compound; space group; case; measured; functional; remark; result
Mn1 Pt1 Sb1; F-43m, cubic; -; volume = 19.86 Å³/atom (diffraction); CHGNet 0.3.0 (machine-learned potential); -; V/N 20.4 Å3/atom
L10 CuNi; P4/mmm; -; -; CHGNet 0.3.0 (machine-learned potential); -; mixing energy relative to Ni and Cu in the Fm-3m structure 10.59 meV per atom
Mo2 S3 Se1; C2/m, monoclinic; 2D sheet, 1 layer; -; PBE+D3(BJ); doubtful; VBM depth below vacuum 5.96 eV
Al3 As2 P1 (11-20) surface; P3m1, trigonal; 8.0 Å film; -; PBE0@PBE; -; VBM depth below vacuum 6.27 eV
S; P3_121, trigonal; substitutional bismuth impurity (Bi(S)), 1 in 27; -; PBE; -; "⟨dNN⟩ (dopant site, 2-fold coordination) 2.565 Å; change in average atomic volume 2.558 %"
Al8 P7 Sb1; Cm, monoclinic; -; -; PBE; -; V/N 21.9 Å3/atom
Sn2SiGeO8; Immm; -; -; SevenNet-l3i5 (machine-learned potential); -; enthalpy of formation -1.78 eV per atom
Li2AgSn; Fm-3m; -; volume = 17.68 Å³/atom (diffraction); LDA; -; V/N 15.7 Å3/atom
defect chalcopyrite HgIn2Te4; -; indium-site zirconium (Zr(In)) (site 1 of 2), 25% Zr; -; r2SCAN; -; "a-axis length 6.364 Å; unit cell dimension c 12.73 Å; ⟨dNN⟩ (dopant site, 4-fold coordination) 2.780 Å; change in average atomic volume 1.463 %"
Ge2 N4 Sn1 (010) surface; P2_1/m, monoclinic; 8.1 Å film; -; PBE; -; CBM depth below vacuum 5.59 eV
Fe1 Ga1 Mo1; I4mm, tetragonal; -; -; revPBE; doubtful; "DOS near EF (about ±0.2 eV) 0.722 states/eV per atom; average band velocity magnitude at EF 3.034 10⁵ m/s"
La1 O3 Y1 (010) surface; C2/m, monoclinic; 7.6 Å film; -; PBEsol; -; specific surface energy 1.18 J/m^2
Ca5 Sr1; C2/m, monoclinic; -; -; PBE; -; enthalpy of formation 0.01 eV per atom
chalcopyrite ZnSnP2; I-42d; (110) surface, 6.0 Å film; -; rev-vdW-DF2; doubtful: it includes the strain energy of another functional's geometry; specific surface energy 0.89 J/m^2
Al3 In1; P6_3/mmc, hexagonal; -; -; RPBE; -; computed band gap Eg 0.00 eV
eta-AuSn4 (001) surface; Ccce, orthorhombic; 12.9 Å film; -; MACE-MPA-0 (machine-learned potential); -; specific surface energy 0.39 J/m^2
Hf1 Pd1 Si1 (001) surface; Pnma, orthorhombic; 11.3 Å film; -; PBEsol; -; specific surface energy 2.62 J/m^2
Co4 Cu1; Immm, orthorhombic; -; -; PET-OMat-S (machine-learned potential); -; V/N 11.1 Å3/atom
Mg1 Te4 Zn3; P-43m, cubic; -; -; PBEsol; doubtful: it includes the strain energy of another functional's geometry; mixing energy relative to MgTe and ZnTe in the F-43m structure 16.37 meV per atom
V2AlC MAX phase; P63/mmc; -; formation enthalpy = -188 kJ/mol (give or take 0.037, at 298 K, from a reaction's equilibrium temperature); r2SCAN; doubtful: it includes the strain energy of another functional's geometry; enthalpy of formation -0.60 eV per atom
Ca2 H6 Os1 (111) surface; Fm-3m, cubic; 4.1 Å film; -; r2SCAN; -; CBM depth below vacuum 0.79 eV
Mg1 O2 Zn1; Cm, monoclinic; oxygen-site nitrogen (N(O)) (site 1 of 8), 1 in 16; -; PBE; -; "a-axis length 21.68 Å; b-axis lattice constant 3.321 Å; unit cell dimension c 5.701 Å; ⟨dNN⟩ (dopant site, 4-fold coordination) 2.035 Å; change in average atomic volume 0.666 %"
KO3Br; R3m; (11-20) surface, 6.0 Å film; -; PBE; -; VBM depth below vacuum 6.77 eV
Hf1 O8 Zr3; I-42m, tetragonal; neutral vacancy on the zirconium sublattice (V(Zr)) (site 1 of 2), 24-atom cell, from the pure elements; -; WC; doubtful: it includes the strain energy of another functional's geometry; ΔEf 16.65 eV
Nb1 O8 Ti1 Zr2; Pmmm, orthorhombic; -; -; MACE-MPA-0 (machine-learned potential); -; B0 206 GPa
Bi3 S6 Sb1; Cm, monoclinic; -; -; LDA; doubtful: it includes the strain energy of another functional's geometry; enthalpy of formation -0.36 eV per atom
Cu1 In1 S2 (11-20) surface; P3m1, trigonal; 7.9 Å film; Cu1 In1 S2 (I-42d): ionisation energy = 5.05 eV; PBE+D3(BJ); -; VBM depth below vacuum 4.91 eV
Cl4 Ti1; C2/c, monoclinic; -; -; PBE+D3(BJ); -; effective mass of electrons 4.85 m0
S2 Se2 V1 W1; P3m1, trigonal; neutral oxygen interstitial (O(i)), 24-atom cell, from the pure elements; -; r2SCAN+rVV10; doubtful: it includes the strain energy of another functional's geometry; ΔEf -0.13 eV
Al4 P1 Sb3; I-42m, tetragonal; -; -; r2SCAN; doubtful: it includes the strain energy of another functional's geometry; enthalpy of formation -0.37 eV per atom
Ge2 S5 Sc2; P-3m1, trigonal; 2D sheet, 1 layer; -; LDA; -; CBM depth below vacuum 5.30 eV
K6CSe; C2/m; -; -; PBEsol; doubtful; V/N 43.1 Å3/atom